{"compound": "V₆AuSi", "space_group": "Pm3̄", "method": "DFT (r2SCAN)", "logarithmic volume derivative of the magnetic moment": 1.36, "bulk modulus −V(∂P/∂V) [GPa]": 204}
{"compound": "Rb₂KAcF₈", "space_group": "I4̄m2", "method": "DFT (r2SCAN)", "Ac–F nearest-neighbor distance [Å]": 2.51, "K–F nearest-neighbor distance [Å]": 2.70, "Rb–F nearest-neighbor distance [Å]": 2.80}
{"compound": "ScAs3S6", "space_group": "P21/m", "method": "r2SCAN+rVV10", "⟨V_Bader⟩(Sc) [Å^3]": 10.2, "⟨V_Bader⟩(As) [Å^3]": 18.6, "⟨V_Bader⟩(S) [Å^3]": 24.8}
{"compound": "CsKLi₂Se₂", "space_group": "P4mm", "method": "r2SCAN+rVV10", "effective mass of electrons [m₀]": 0.33}
{"compound": "La₂NiBi", "space_group": "Pnma", "method": "r2SCAN+rVV10", "Drude plasma frequency [eV]": 0.69, "√⟨v_F²⟩ [×10⁵ m/s]": 1.76, "resistivity–mean free path product (ρλ) [×10⁻¹⁶ Ω m²]": 195, "min. plasma freq. [eV]": 0.45, "plasma frequency along the direction where it is highest [eV]": 0.90, "resistivity × MFP along the best axis [×10⁻¹⁶ Ω m²]": 113}
{"compound": "Li2Mg2Si4O11", "space_group": "P-1", "method": "DFT (r2SCAN)", "r2SCAN-calculated gap in the absence of spin-orbit effects [eV]": 5.87}
{"compound": "double perovskite Ba₂MgWO₆", "measured": "bulk modulus = 137 GPa (powder, high-pressure equation of state)", "method": "DFT (r2SCAN)", "pressure coefficient of the band gap dE_g/dP [meV/GPa]": 8.7, "calculated dE_g/d ln V [eV]": -1.18, "calculated dE_g^dir/d ln V [eV]": -1.22, "bulk modulus −V(∂P/∂V) [GPa]": 135}
{"compound": "Pd2AuGa", "space_group": "P4/mmm", "method": "DFT (r2SCAN)", "unscreened Drude plasma frequency ħω_p [eV]": 2.83, "lowest bare plasma energy over all polarisations [eV]": 2.55, "localised surface plasmon Q factor (−ε1/ε2) for 633 nm light": 0.35, "solar-weighted absorptance of an optically thick sample [%]": 37, "daylight transmittance of a 10 nm film [%]": 18, "energy width ΔE of the hyperbolic window [eV]": 0.00}